Calculated properties

Calculations on aeschynite-type CaNb$_{2}$O$_{6}$ with r2SCAN yield a volume of 12.4 A^3/atom. In the lab, CaNb2O6 (Pbcn) shows a volume of 12.41 Å³/atom (diffraction).
With r2SCAN, we obtain for Sc4Tc3Ni (space group Im-3m) a volume of 16.5 A^3/atom.
Calculations on Rb3Ba2Cu2 (space group P-6m2) with r2SCAN yield a volume of 56.0 A^3/atom.
With r2SCAN, we obtain for Y$_{4}$InN$_{3}$ (space group P6$_{3}$/mmc) a volume of 17.9 A^3/atom.
Calculations on Re$_{3}$B (space group Pnma) with r2SCAN yield a volume of 12.4 A^3/atom. Measurements on Re3B (Cmcm) find a volume of 12.21 Å³/atom (diffraction).
Calculations on Ca$_{5}$In$_{2}$Sb$_{2}$P$_{4}$ (space group Pbam) with r2SCAN yield a volume of 25.7 A^3/atom.
Calculations on γ′-GaSe with HSE06+D3 yield a volume of 23.8 A^3/atom. In experiments on GaSe (P63/mmc), the volume is 24.24 Å³/atom (diffraction).
Calculations on Ta$_{2}$Cr$_{4}$Si$_{5}$ (space group Ibam) with PBEsol yield a volume of 12.6 A^3/atom.
With vdW-DF3-opt2, we obtain for LaTe$_{3}$ (space group Cmcm) a volume of 31.9 A^3/atom.
Calculations on Ta5VC3 (space group P31m) with r2SCAN yield a volume of 13.4 A^3/atom.
Calculations on Cs3AgZnGaSb3 (space group P-6) with r²SCAN+rVV10 yield a volume of 36.3 A^3/atom.
Calculations on Si$_{8}$BC$_{6}$N (space group Pm) (treated as non-magnetic) with r2SCAN yield a volume of 10.5 A^3/atom.
With r2SCAN, we obtain for Th$_{2}$Ir$_{3}$Al (space group R$\bar{3}$m) a volume of 19.0 A^3/atom.
With HSE06, we obtain for B2AsP (space group Pna21) a volume of 12.5 A^3/atom.
Calculations on LiHf$_{4}$Te$_{8}$ (space group C2/m) with r²SCAN+rVV10 yield a volume of 29.0 A^3/atom.
With optB86b-vdW, we obtain for InSn$_{2}$Se$_{4}$ (space group R$\bar{3}$m) a volume of 26.2 A^3/atom.
With r2SCAN, we obtain for Al$_{2}$BiP (space group I$\bar{4}$2d) a volume of 25.6 A^3/atom.
Calculations on Sc5Sb4Se (space group I4/m) with r2SCAN yield a volume of 24.4 A^3/atom.
With r2SCAN, we obtain for Mg$_{2}$Ni$_{9}$Ga$_{8}$ (space group P6/mmm) a volume of 13.4 A^3/atom.
Calculations on Cr$_{9}$C$_{7}$N$_{2}$ (space group Immm) with r2SCAN yield a volume of 8.9 A^3/atom.
With r2SCAN, we obtain for Ag3Sn (space group P63/mmc) a volume of 18.8 A^3/atom. In experiments on Ag3Sn (Pmmn), the volume is 18.49 Å³/atom (diffraction).
With r2SCAN, we obtain for Fe$_{4}$CoAlSi$_{4}$ (space group R3m) a volume of 10.3 A^3/atom.
Calculations on LiMoO$_{2}$ (space group I4$_{1}$/amd) with r²SCAN+U yield a volume of 9.9 A^3/atom.
Calculations on Bi$_{2}$Te$_{3}$ (space group Immm) with HSE06+D3 yield a volume of 33.3 A^3/atom. Experiment gives Bi2Te3 (R-3m) a volume of 33.95 Å³/atom (diffraction).
Calculations on tetragonal PbTiO3 (space group P4mm) with HSE06 yield a volume of 13.6 A^3/atom. As measured, it has a volume of 12.62 Å³/atom (298 K, diffraction).
Calculations on GeSbS (space group P2221) with r²SCAN+rVV10 yield a volume of 27.2 A^3/atom.
Calculations on Sc$_{3}$BN (space group R$\bar{3}$m) with r2SCAN yield a volume of 15.1 A^3/atom.
With PBEsol, we obtain for Mg$_{2}$NiAl$_{3}$ (space group P6$_{3}$/mmc) a volume of 16.1 A^3/atom.
With r2SCAN, we obtain for MoO$_{3}$ (space group R3c) a volume of 13.5 A^3/atom. Experimentally, MoO3 (Pnma) has a volume of 12.69 Å³/atom (diffraction).
With r2SCAN, we obtain for KRuO$_{3}$ (space group P6$_{3}$/mmc) a volume of 12.6 A^3/atom.
Calculations on SiB$_{2}$S$_{3}$ (space group Im$\bar{3}$) with r2SCAN yield a volume of 21.3 A^3/atom.
Calculations on MgNb$_{4}$O$_{10}$ (space group P1) with r2SCAN yield a volume of 11.8 A^3/atom.